compound  symmetry  system  theory  remark  computed energy gap [eV]  experimental value
Mg2CdSn2S5  I4/mmm  -  PBE  -  0.00  -
InSc3N4  Pmmn  -  PBEsol  -  1.29  -
CaO$_{6}$SrTi$_{2}$  Pmm2, No. 25  biaxially strained by -1.5% in the (001) plane  PBE+U  doubtful: it relaxed to a cell whose proportions differ from the given one's by over 8%  2.25  -
NbPt$_{2}$Zr  Amm2, No. 38  -  r²SCAN  -  0.00  -
HfPtS$_{4}$  P2/m, No. 10  -0.8% [001] uniaxial strain  GW (G0W0@PBE)  doubtful: the step to a band edge, which was taken from another method's bands, may not hold here  1.34  -
CdZnSn2O6  R3  +3.6% shear strain between [0001] and [11-20]  LDA  -  0.84  -
MnI2  C2/m  -  PBE  -  1.38  MnI2 (P-3m1): band gap = 4.4 eV (film, 1 layer, scanning tunnelling microscopy and spectroscopy)
rutile-type O$_{2}$Si  -  at p = 6 GPa  GW (G0W0@PBE)  -  8.15  O2Si (P42/mnm) at ambient pressure: optical gap = 8.75 eV (single crystal, 290 K, optical absorption threshold)
Mg4Zn3O7  R3m  -  vdW-DF2  -  2.47  -
CdO$_{3}$Zn$_{2}$  Cm, No. 8  +1.5% [100] uniaxial strain  PBE+D3  -  0.35  -
4H-S$_{2}$Sn  P6$_{3}$mc, No. 186  -  HSE06@PBE  -  1.91  band gap = 2.22 eV (4-layer polytype, optical absorption)
As$_{2}$BGa  P$\bar{4}$m2, No. 115  -  HSE06@PBE  -  1.13  -